DFT results

## Mo3PtSSe4Te3 (Pm)
rev-vdW-DF2 results
crystallographic density Dx: 7.449 g/cm^3
average nearest-neighbor distance ⟨dNN⟩: 2.545 Å
a: 5.827 Å
lattice constant b: 3.452 Å
c-axis lattice parameter: 13.63 Å
cell angle beta (conventional cell): 99.28 °

## MoSSe (P63mc), sheet, 1 layer
PBE+D3(BJ) results
average nearest-neighbor distance ⟨dNN⟩: 2.447 Å
z_max − z_min of the atomic positions: 3.245 Å
a: 3.216 Å

## PbSn4Se5 (lead tin selenide) (I4/mmm, no. 139)
PET-OMat-S (machine-learned potential) results
lowest Γ-point phonon frequency excluding acoustic modes (imaginary reported as negative): -41.69 cm-1

## pyrite-type NiS2 (Pa-3), (001) surface, 5.5 Å film
DFT-PBE results
surface energy: 0.25 J/m^2

## (010)-oriented Ga3PAsSb surface (Imm2, no. 44), d_slab = 4.1 Å
DFT-HSE06 results
ionization energy: 5.15 eV

## BeCd2Te3 (beryllium cadmium telluride) (P3m1, no. 156), point defect I(Te) (next to 3 Be and 1 Cd), 1 out of 12
HSEsol results
remark: doubtful
net spin magnetisation per cell: 0.500 Bohr magnetons
maximum site-projected spin moment: 0.078 Bohr magnetons

## YPb3 (Pm-3m), (111) surface, 11.3 Å film
DFT (LDA) results
E_vac − EF: 4.02 eV

## ilmenite-type ZnGeO3 (R-3)
DFT-PBE results
E_f: -1.55 eV/atom

## (11-20)-oriented ordered Cd0.2Hg0.2Zn0.6S surface (R3m, no. 160), d_slab = 7.8 Å
SevenNet-0 (machine-learned potential) results
surface energy: 0.30 J/m^2

## hexagonal diamond Si, point defect In(Si), 1 out of 36
GFN1-xTB (tight binding) results
calculated largest eigenvalue gap in the neighborhood of the Fermi level: 0.366 eV
calculated HOMO-LUMO gap: 0.000 eV
experimental value: undoped Si (4-layer polytype, P63/mmc): band gap 1.2 eV (optical transmission)

## (10-10)-oriented 2H-AlN surface, d_slab = 13.5 Å
HSE06@PBE results
ionization energy: 6.57 eV
experimental value: AlN (P63mc): ionisation energy 9.5 eV (air-exposed epitaxial film, unchanged after sputter and anneal, synchrotron ARUPS)

## Cu2O (Pn-3m), (111) surface, 7.3 Å film
DFT (LDA) results
remark: doubtful: it includes the strain energy of another functional's geometry
surface energy: 1.09 J/m^2

## HfO2 (P42/nmc), (100) surface, 7.1 Å film
rev-vdW-DF2 results
remark: doubtful: it includes the strain energy of another functional's geometry
surface energy: 1.56 J/m^2

## Hf2ZrCN2 (P-3m1), (10-10) surface, 11.3 Å film
DFT-PBEsol results
remark: doubtful: it includes the strain energy of another functional's geometry
surface energy: 3.12 J/m^2

## (100)-oriented SnSi2Ge3 surface (Pmn2_1, no. 31), 8.2-Å-thick slab passivated with hydrogen
HSE06@PBE results
calculated bandgap: 1.85 eV

## BiSbSeTe2 (R3m), sheet, 1 layer
PET-OMat-S+D3(BJ) (machine-learned potential) results
E_f: -0.17 eV/atom